DFT results

* Mo3ReS4Se4 (Pm), +1.2% biaxial strain in the (001) plane: PBE+D3(BJ) volume 18.7 Å³/atom
* Tb3Co4P4 (Pmmm, orthorhombic): PBE volume 15.5 Å³/atom
* VWN2 (Imm2), -3% uniaxial strain along [100]: PBE volume 9.4 Å³/atom
* Sr2ZrTiO6 (Fm-3m, cubic): PBE volume 13.3 Å³/atom
* high-temperature Ru2Ge3, ε_biax = -0.75% in the (001) plane: r2SCAN volume 15.1 Å³/atom; vs experiment: unstrained Ru2Ge3 (P-4c2): volume 14.76 Å³/atom (diffraction)
* HgZnS2 (P3m1, trigonal): TPSS volume 23.2 Å³/atom
* rock-salt zinc(II) selenide: PBE+D3(BJ) volume 18.5 Å³/atom; vs experiment: ZnSe (F-43m): volume 22.76 Å³/atom (diffraction)
* K2CuF4 (potassium tetrafluorocuprate(II)) (C2/m, monoclinic): optB88-vdW volume 14.8 Å³/atom; vs experiment: K2CuF4 (I4/mmm): volume 15.64 Å³/atom (diffraction)
* SnGe (Cm, monoclinic): PBE volume 30.2 Å³/atom
* HgZnSTe (P3m1, trigonal): Stillinger-Weber (force field) volume 26.7 Å³/atom
* MnO2 (manganese dioxide) (Pnnm, orthorhombic): PBEsol volume 9.0 Å³/atom; vs experiment: MnO2 (P42/mnm): volume 9.30 Å³/atom (diffraction)
* Sr2YNi3O8 (P4/mmm, tetragonal): PBE+U volume 12.1 Å³/atom